| compound | symmetry | method | result | experimental value |
|---|---|---|---|---|
| Eu2PBr2 | P-3m1, no. 164 | DFT (r2SCAN) | E_form -1.91 eV/atom | - |
| Ca2Ni3Mn2O12 | P-1, no. 2 | r²SCAN+U | E_form -1.70 eV/atom | - |
| AuBr | Cmme | r²SCAN+rVV10 | E_form -0.10 eV/atom | AuBr (phase not stated): formation enthalpy = -14 kJ/mol (298 K) |
| Ti2OF5 | I4/mmm, no. 139 | DFT (r2SCAN) | maximum on-site magnetic moment 0.36 Bohr magnetons; μ_0M_s 0.10 T; magnitude of the spin polarisation P at the Fermi energy 100 %; magnetic energy difference ΔE = E_other − EFM (lowest-energy other order) 10 meV per magnetic atom | - |
| CaHgHf2O6 | Pmn21 | r²SCANh | calculated VBM–CBM gap 3.12 eV | - |
| K3MgH5 | I4/mcm, no. 140 | r²SCAN+rVV10 | E_form -0.31 eV/atom | - |
| In3(PO4)2 | I-43d, no. 220 | DFT (r2SCAN) | calculated direct band gap 3.75 eV | - |
| LaMnO3 | R-3c | r²SCAN+U | calculated VBM–CBM gap 0.00 eV | LaMnO3 (Pnma): optical gap = 1.5 eV (roughly, the onset of absorption, between 10 and 300 K, by reflectance and Kramers–Kronig analysis, on a twinned crystal) |
| rock-salt MgSe | Fm-3m, no. 225 | hybrid DFT (HSE06) | calculated VBM–CBM gap 2.67 eV | MgSe (zinc blende, F-43m): band gap = 4.05 eV (300 K) |
| HgAuTeI | Pbcm, no. 57 | r²SCAN+rVV10 | density 8.14 g/cm3; cohesive energy (E_coh) 2.27 eV/atom | - |
| Ta2IrB6 | P-6m2, no. 187 | DFT-PBE | E_form -0.45 eV/atom | - |
| CaCdSi2O6 | C2/c, no. 15 | hybrid DFT (HSE06) | calculated direct band gap 5.63 eV | - |
| CsAg3S2 | C2/m, no. 12 | hybrid DFT (HSE06) | calculated direct band gap 1.32 eV | - |
| In3AlF6 | Immm, no. 71 | DFT (r2SCAN) | density 4.53 g/cm3; energy relative to competing phases 83 meV atom⁻¹; cohesive energy (E_coh) 4.19 eV/atom | - |
| Mn3Ge2As | Cmcm, no. 63 | DFT (r2SCAN) | mean atomic volume 16.5 Å3/atom | - |
| CoS2 | P-3m1, no. 164 | r²SCAN+rVV10 | density 4.57 g/cm3; cohesive energy (E_coh) 4.08 eV/atom; total DOS at the Fermi energy 0.72 per eV per atom | CoS2 (cattierite, Pa-3): density = 4.82 g/cm³ (298 K, X-ray cell volume) |
| SCl8 | P1, no. 1 | HSE06+D3 | calculated VBM–CBM gap 3.34 eV | - |
| K5AuSb2 | R-3m | r²SCAN+rVV10 | E_form -0.58 eV/atom | - |
| MnF2 | Aea2 | r²SCAN+U | maximum on-site magnetic moment 4.27 Bohr magnetons; μ_0M_s 0.00 T; magnetic energy difference ΔE = E_other − EFM (lowest-energy other order) -12 meV per magnetic atom | MnF2 (rutile, P42/mnm): ordered moment = 5 μB (for Mn) |
| U2NiSb4 | P-4m2, no. 115 | DFT-PBE | density 9.97 g/cm3; energy relative to competing phases -30 meV atom⁻¹; cohesive energy (E_coh) 4.37 eV/atom; total DOS at the Fermi energy 1.78 per eV per atom | - |
| YHBr | R-3m, no. 166 | r²SCAN+rVV10 | mean atomic volume 20.2 Å3/atom | - |
| Li2Al3B10 | Cmmm | DFT-PBE | density 2.66 g/cm3; energy relative to competing phases 36 meV atom⁻¹; cohesive energy (E_coh) 5.20 eV/atom; total DOS at the Fermi energy 0.19 per eV per atom | - |
| Li2Au2Si | C2/m, no. 12 | DFT (r2SCAN) | density 9.34 g/cm3; energy relative to competing phases 29 meV atom⁻¹; cohesive energy (E_coh) 3.37 eV/atom; total DOS at the Fermi energy 0.23 per eV per atom | - |
| Re2Os4Ir3Be6 | I4/mmm, no. 139 | DFT (r2SCAN) | magnetic moment per atom 0.00 μB per atom | - |